| Compound | Space group | Case | measured | Functional | Remark | Result |
|---|---|---|---|---|---|---|
| ordered Ga0.25Al0.75N | R3m | (0001) in-plane biaxial strain of -1% | Ga0.25Al0.75N (alloy, wurtzite, P63mc): band gap 5.25 eV (film, 300 K, deep-UV photoluminescence) | GW (G0W0 from PBE) | - | calculated direct band gap 4.619 eV |
| Mg2Pd3Sb | P-3m1 | - | - | r²SCAN+SOC | - | average volume per atom 16.6 Å^3/atom |
| ordered Sn0.5Si0.5C3 | P3m1 | - | - | PET-OMat-S (machine-learned potential) | - | bulk modulus K 202 GPa |
| GeSb2S2Te2 | R3m | +2.4% shear strain between [11-20] and [0001] | - | rVV10 | - | strain-induced change in total energy 1.193 meV per atom; τ 0.558 GPa |
| LiTiPtIn | F-43m | - | - | PBE0 | - | calculated band gap 2.01 eV |
| O1-NiO2 | P-3m1 | +0.75% uniaxial strain along [1-100] | - | optPBE-vdW | - | average volume per atom 10.3 Å^3/atom |
| BaPd2Ag4 | I4/mmm | - | - | r2SCAN | without LO-TO splitting | highest phonon wavenumber at q = 0 (without LO–TO splitting) 175 cm-1 |
| ordered Hf0.5Ti0.5Zn2 | Pmmm | - | - | HSE03 | - | calculated band gap 0.00 eV |
| Fe2RhAu | C2/m | - | - | optB86b-vdW | - | calculated band gap 0.00 eV |
| Ba2MgAu | P4/mmm | - | - | BEEF-vdW | - | average volume per atom 37.1 Å^3/atom |
| HfSn2GeO8 | Cmmm | - | - | TASK | - | calculated band gap 3.50 eV |
| Rh4GaAl3 | P4/mmm | - | - | PBEsol | - | D(E) averaged from about 0.2 eV below to about 0.2 eV above E_F 0.324 states/eV per atom; shear modulus (VRH average) 101.1 GPa; Hill Young's modulus E_H 261.9 GPa; elastic stiffness constant C11 357.1 GPa; elastic stiffness constant C12 127.9 GPa; elastic stiffness constant C13 158.7 GPa |
| Li2InO2F | P-3m1 | - | - | PET-OMAD-S (machine-learned potential) | - | bulk modulus K 82 GPa |
| ZrCl4 | I-42m | at 8 gigapascals | - | HSE06+D3 | without LO-TO splitting | highest phonon wavenumber at q = 0 (without LO–TO splitting) 441 cm-1 |
| MgAl2HfO6 | R3 | cell parameters taken from MgSc2HfO6 | - | r2SCAN | without LO-TO splitting | highest phonon wavenumber at q = 0 (without LO–TO splitting) 621 cm-1 |
| Tl2SnPbS3 | Cm | - | - | LDA | - | formation energy from the elements -0.47 eV atom⁻¹ |
| PbTiO3 | P21/m | (100) in-plane biaxial strain of -1.5% | - | r2SCAN | - | largest O–ligand distance in the first coordination shell 2.000 angstrom; (100) out-of-plane strain 1.295 % |
| HgAl4Sb4S | R3m | - | - | HSE06 | - | calculated band gap 1.02 eV |
| Mo3Ta2NbC6 | P-3m1 | - | - | rSCAN | - | formation energy from the elements -0.33 eV atom⁻¹ |
| Rb5NaO2Te | P4/mmm | - | - | LAK | - | conduction-band effective mass 0.42 m_e |
| Nb2Al | I4/mmm | - | Nb2Al (P42/mnm): density 6.9 g/cm³ | r2SCAN | - | density 6.762 g/cm^3; mean nearest-neighbour distance 2.844 angstrom; a-axis lattice constant 3.449 angstrom; lattice constant c 8.786 angstrom; average Nb-site bond length (14 nearest neighbors) 3.029 angstrom |
| K2La2SSe3 | P3m1 | - | - | r2SCAN | - | density 4.087 g/cm^3; mean nearest-neighbour distance 3.081 angstrom; a-axis lattice constant 4.386 angstrom; lattice constant c 15.24 angstrom; average K-site bond length (6 nearest neighbors) 3.353 angstrom |
| Pb4SSe2Te | P4/mmm | - | - | r2SCAN | - | formation energy from the elements -0.61 eV atom⁻¹ |
| MgHgZn2S4 | P-4m2 | - | - | r2SCAN | - | reciprocal of the direction-averaged inverse hole effective mass 0.479 m_e |
| W2SnS3Se3 | Cm | (001) in-plane biaxial strain of +1.6% | - | PET-OMat-S+D3(BJ) (machine-learned potential) | - | strain-induced change in total energy 4.465 meV per atom; mean in-plane stress σ_∥ (positive = tensile) 2.120 GPa |
| Mg2Hg3Zn3Se8 | P3m1 | - | - | PBEsol | - | formation energy from the elements -0.60 eV atom⁻¹ |
| BaCuSn | P4/nmm | cell parameters taken from CaCuSn | - | WC | doubtful | D(E) averaged from about 0.2 eV below to about 0.2 eV above E_F 0.487 states/eV per atom |
| Pb3MgS2Se2 | R3m | - | - | PET-OMat-S (machine-learned potential) | - | shear modulus (VRH average) 25.32 GPa; Hill Young's modulus E_H 64.90 GPa; elastic stiffness constant C11 76.24 GPa; elastic stiffness constant C12 33.69 GPa; elastic stiffness constant C13 36.94 GPa; elastic stiffness constant C33 78.68 GPa |
| Ag2ThBr6 | P-31m | - | - | MACE-MPA-0+D3(BJ) (machine-learned potential) | - | bulk modulus K 18 GPa |
| BaRhCu2 | R3m | - | - | PET-MAD-S 1.6 (machine-learned potential) | - | shear modulus (VRH average) 25.06 GPa; Hill Young's modulus E_H 66.65 GPa; elastic stiffness constant C11 141.2 GPa; elastic stiffness constant C12 59.48 GPa; elastic stiffness constant C13 28.92 GPa; elastic stiffness constant C33 93.48 GPa |
| CdHg3Zn2Te6 | P3m1 | - | - | Stillinger-Weber (force field) | - | average volume per atom 31.8 Å^3/atom |
| Co3NiTe8 | R-3 | - | - | r2SCAN | - | average volume per atom 21.0 Å^3/atom |